Computed values

* InAlO3 in P63/mmc: PBE+D3(BJ) calculated maximum gap around the Fermi energy 2.326 eV, calculated E_gap (HOMO-LUMO) 2.326 eV
* ordered Ge0.5Si0.5C in P3m1: r2SCAN meta-GGA calculated maximum gap around the Fermi energy 2.647 eV, calculated E_gap (HOMO-LUMO) 2.647 eV
* TiSi2O6 in C222: HSEsol calculated maximum gap around the Fermi energy 5.938 eV, calculated E_gap (HOMO-LUMO) 5.938 eV
* S in P3121, substitutional antimony impurity, substitution level 1/27: DFT (PBE) calculated maximum gap around the Fermi energy 0.951 eV, calculated E_gap (HOMO-LUMO) 0.791 eV; vs experiment: undoped S (orthorhombic, Fddd): band gap 2.6 eV
* 4H-CdI2, selenium atom occupying an iodine lattice site (site 1 of 2), substitution level 1/16: HSE06 hybrid DFT calculated maximum gap around the Fermi energy 2.594 eV, calculated E_gap (HOMO-LUMO) 0.000 eV, largest on-site spin moment 0.335 μB; vs experiment: undoped CdI2 (P63mc): band gap 3.47 eV (an indirect gap, at an unstated temperature, from the absorption edge)
* wurtzite CdTe in P63mc: HSE06 hybrid DFT calculated maximum gap around the Fermi energy 1.654 eV, calculated E_gap (HOMO-LUMO) 1.654 eV; vs experiment: CdTe (P63mc): band gap 1.47 eV (film, UV-Vis absorption)
* antifluorite K2Te, antimony atom occupying a tellurium lattice site, substitution level 1/8: HSE06 hybrid DFT calculated maximum gap around the Fermi energy 1.009 eV, calculated E_gap (HOMO-LUMO) 0.946 eV, largest on-site spin moment 0.320 μB
* K6Si2O7 in P21/c, neutral vacancy on the oxygen sublattice (site 2 of 4), supercell size: 30 atoms: HSE06 hybrid DFT calculated maximum gap around the Fermi energy 3.309 eV, calculated E_gap (HOMO-LUMO) 3.309 eV